Calculated properties

In3GaN2As2 (space group P-4m2) (biaxially strained by +2% in the (100) plane) was studied in MACE-MPA-0 (machine-learned potential), where its volume equals 21 Å³ per atom.
Within PET-OMat-S (machine-learned potential), InGaAlSb3 (space group P3m1) (+1% biaxial strain in the (0001) plane) is found to have a volume of 33 Å³ per atom.
pyrite-type CdSe2 (space group Pa-3) was studied in PBEsol, where its lowest optical phonon at the zone centre (negative if imaginary) equals 36.05 cm⁻¹ and its birefringence (extraordinary less ordinary index) equals 0.000.
SnGe3Si2N8 (space group Pm) (-1.6% uniaxial strain along [010]) was studied in PBEsol (remark: doubtful), where its hole mass (harmonic mean over directions) equals 2.401 m_e.
Within rSCAN, WMo2Si6 (space group C222) (biaxially strained by +3% in the (010) plane) (remark: doubtful: the gap is so narrow that the bands may be crossed or inverted) is found to have a computed smallest direct gap of 0.600 eV.
Within PBEsol, half-Heusler ZrPdSn (biaxially strained by +0.75% in the (111) plane) is found to have a volume of 21 Å³ per atom. In experiments on unstrained ZrPdSn (F-43m), the volume is 21.05 Å³/atom (diffraction).
TaNbVN3 (space group P-6m2) (P-6m2 chemical order, 14% hetero-pairs) was studied in r2SCAN, where its density of states within about 0.4 eV of the Fermi level equals 0.118 states/eV per atom.
Within LDA, GeBiGaSe4 (space group I-4m2) is found to have a density of states within about 0.2 eV of the Fermi level of 0.312 states/eV per atom.